{"compound": "18H-SiC", "space_group": "P3m1", "system": "-2% biaxial strain in the (11-20) plane", "method": "PET-MAD-S 1.6 (machine-learned potential)", "V/N [Å³ per atom]": 10.0, "measured": "unstrained SiC (R3m): volume = 10.33 Å³/atom (diffraction)"}
{"compound": "ZrGe3O8", "space_group": "P2/m, No. 10", "method": "rigid-ion Morse (force field)", "V/N [Å³ per atom]": 10.2}
{"compound": "cesium silver fluoride (CsAgF3)", "space_group": "I4/mcm, No. 140", "system": "+0.8% biaxial strain in the (001) plane", "method": "WC", "V/N [Å³ per atom]": 17.4, "measured": "unstrained CsAgF3 (I4/mcm): volume = 17.94 Å³/atom (diffraction)"}
{"compound": "lead zirconium tin oxide (Pb2ZrSnO6)", "space_group": "P4mm, No. 99", "method": "PBE", "V/N [Å³ per atom]": 14.5}
{"compound": "alpha-TiO", "space_group": "C2/m", "system": "+2% biaxial strain in the (001) plane", "method": "PBEsol", "V/N [Å³ per atom]": 10.7, "measured": "unstrained TiO (C2/m): volume = 10.80 Å³/atom (diffraction)"}
{"compound": "ordered Ge0.25Si0.75O2", "space_group": "P2/m, No. 10", "method": "rigid-ion Morse (force field)", "V/N [Å³ per atom]": 8.6}
{"compound": "titanium nitride (TiN)", "system": "+0.75% biaxial strain in the (001) plane", "method": "PBE", "V/N [Å³ per atom]": 9.7, "measured": "unstrained TiN (Fm-3m): volume = 9.51 Å³/atom (diffraction)"}
{"compound": "Ru3Rh", "space_group": "Pm-3m", "system": "+3% biaxial strain in the (110) plane", "method": "optB86b-vdW", "V/N [Å³ per atom]": 14.2}
{"compound": "Mo2SSe3", "space_group": "P-6m2", "method": "LDA", "V/N [Å³ per atom]": 18.9}
{"compound": "lithium indium antimonide (Li2InSb)", "space_group": "P4/mmm, No. 123", "system": "+0.8% biaxial strain in the (001) plane", "method": "PBEsol", "remark": "doubtful: the k-mesh, or the interpolation on it, may be too coarse", "V/N [Å³ per atom]": 20.0}
{"compound": "ordered Cd0.5Hg0.5Se0.5Te0.5", "space_group": "R3m, No. 160", "system": "+1% uniaxial strain along [0001]", "method": "LDA", "V/N [Å³ per atom]": 30.9}
{"compound": "CsGeI3", "space_group": "P2_1/m, No. 11", "method": "PBEsol", "V/N [Å³ per atom]": 41.8, "measured": "CsGeI3 (R3m): volume = 42.79 Å³/atom (293 K, diffraction)"}
{"compound": "magnesium lanthanum lutetium oxide (MgLaLuO4)", "space_group": "I4mm, No. 107", "method": "r2SCAN", "V/N [Å³ per atom]": 12.5}
{"compound": "tetragonal Cu2S", "system": "+1% uniaxial strain along [110]", "method": "r2SCAN", "V/N [Å³ per atom]": 14.6, "measured": "unstrained Cu2S (P43212): volume = 15.02 Å³/atom (diffraction)"}
{"compound": "Hf2Ti2CN3", "space_group": "R-3m, No. 166", "method": "PBE", "V/N [Å³ per atom]": 10.9}
{"compound": "layered LiTiS2", "space_group": "P-3m1, No. 164", "method": "SevenNet-0 (machine-learned potential)", "V/N [Å³ per atom]": 16.0, "measured": "volume = 16.03 Å³/atom (diffraction)"}
{"compound": "BaMgCd4Sb4", "space_group": "P2/m", "method": "PET-OMat-S (machine-learned potential)", "V/N [Å³ per atom]": 30.6}
{"compound": "GeHfO4", "space_group": "Cmmm, No. 65", "method": "LDA+U", "V/N [Å³ per atom]": 10.8, "measured": "GeHfO4 (I41/a): volume = 10.34 Å³/atom (diffraction)"}
{"compound": "Ti3In", "space_group": "Pm-3m", "method": "LDA", "V/N [Å³ per atom]": 16.9}
{"compound": "MnTe", "space_group": "P63/mmc", "system": "+2% biaxial strain in the (0001) plane", "method": "AM05", "V/N [Å³ per atom]": 21.9, "measured": "unstrained MnTe (Fm-3m): volume = 26.73 Å³/atom (diffraction)"}
{"compound": "ordered In0.875Al0.125P0.75As0.25", "space_group": "Pm, No. 6", "method": "PBE", "V/N [Å³ per atom]": 26.6}
{"compound": "scandium oxide (Sc2O3)", "space_group": "R3m, No. 160", "system": "-2.4% uniaxial strain along [11-20]", "method": "CHGNet 0.3.0 (machine-learned potential)", "V/N [Å³ per atom]": 12.5, "measured": "unstrained Sc2O3 (Ia-3): volume = 11.89 Å³/atom (296 K, diffraction)"}
{"compound": "RbSrLaTeO6", "space_group": "F-43m, No. 216", "system": "at 4.5 GPa", "method": "PET-OMat-S (machine-learned potential)", "V/N [Å³ per atom]": 15.5}
{"compound": "BN", "space_group": "P-6m2", "method": "GFN1-xTB (tight binding)", "V/N [Å³ per atom]": 9.3, "measured": "BN (F-43m): volume = 5.91 Å³/atom (diffraction)"}